Relaxed structures from a DFT study of interstitial Ru in HfSiO4 (I41/amd)

They can include metastable forms and reference structures, such as a clean host or a free molecule. Learned potentials proposed many of the starting structures, and made any amorphous part.

A periodic cell (Hf16O64RuSi16, charge +1, atomic moments summing to 1 μB), relaxed in r2SCAN with forces of up to 0.14 eV/Å left:
97
Lattice="6.5812 -6.5812 5.9708 6.5812 6.5812 5.9708 -6.5812 -6.5812 5.9708" pbc="T T T"
Ru 1.635 0.213 1.483
O -1.232 -1.714 2.652
O 1.214 -1.686 2.674
Si -0.029 -1.67 3.741
Hf 3.335 1.655 3.755
O 3.301 -2.874 4.148
O 3.289 -0.438 4.118
O 0.003 -2.876 4.819
O -0.027 -0.428 4.789
Hf 0.019 -4.948 5.204
Si 3.281 -1.644 5.217
O 2.06 -4.954 5.634
O -2.042 -4.862 5.559
O 4.468 -4.924 5.601
O 2.066 1.623 5.609
O 4.497 1.636 5.634
O -4.496 -4.94 5.713
O 2.063 -1.647 6.292
O 4.498 -1.636 6.294
Si -3.161 -4.863 6.699
Si 3.274 -4.946 6.712
Hf -0.008 -1.659 6.719
Hf 6.572 -1.64 6.708
Si 3.27 1.63 6.706
Hf 6.49 4.846 6.679
O -0.018 -6.16 7.125
O -0.008 -3.727 7.133
O 6.499 -3.714 7.099
O 6.584 0.408 7.118
O 6.577 2.826 7.11
O 6.188 -6.152 7.161
O -2.918 -6.153 7.756
O 3.291 -6.161 7.792
O -3.224 -3.713 7.822
O 3.281 -3.728 7.785
O 3.273 0.417 7.789
O 3.26 2.845 7.785
Hf -3.214 -8.318 8.237
Hf 3.275 -8.236 8.208
Si 0 -4.945 8.205
Si 6.439 -4.864 8.222
Hf 3.282 -1.661 8.198
Si 6.58 1.618 8.197
O -1.187 -8.273 8.622
O 1.227 -8.224 8.618
O 5.353 -1.662 8.621
O 7.786 -1.665 8.615
O -1.224 -1.636 8.624
O 1.211 -1.648 8.626
O 7.768 -4.932 9.218
O 1.214 -4.954 9.283
O -1.195 -4.924 9.316
O 5.357 1.627 9.255
O 7.79 1.632 9.282
O 5.317 -4.863 9.359
Si 0.022 -8.241 9.701
Hf 3.257 -4.95 9.714
Si 6.572 -1.661 9.698
Si -0.007 -1.645 9.7
Hf 3.301 1.634 9.664
Hf 9.855 1.625 9.701
O 3.256 -9.463 10.112
O 3.293 -7.025 10.114
O 3.274 -2.878 10.095
O 9.843 -2.874 10.115
O 3.299 -0.43 10.131
O 9.856 -0.441 10.116
O 0.012 -9.456 10.774
O -0.001 -7.023 10.774
O -0.029 -2.876 10.768
O 6.598 -2.879 10.779
O -0.014 -0.439 10.8
O 6.563 -0.442 10.775
Hf -0.064 -11.507 11.165
Si 3.283 -8.243 11.191
Hf 0.003 -4.957 11.186
Hf 6.554 -4.945 11.226
Si 3.303 -1.675 11.176
Si 9.833 -1.659 11.188
O 2.065 -4.95 11.607
O 4.498 -4.954 11.634
O 2.061 -1.706 12.242
O 2.069 -8.248 12.275
O 4.503 -8.244 12.267
O 4.506 -1.714 12.266
O 11.042 -1.693 12.268
O 8.629 -1.642 12.271
Si 3.276 -4.964 12.692
Hf 6.581 -1.655 12.683
O 6.584 -6.163 13.101
O 6.597 -3.735 13.106
O 3.271 -6.174 13.771
O 3.278 -3.757 13.78
Hf 3.283 -8.22 14.179
Si 6.587 -4.951 14.185
O 7.79 -4.959 15.283
O 5.359 -4.946 15.255
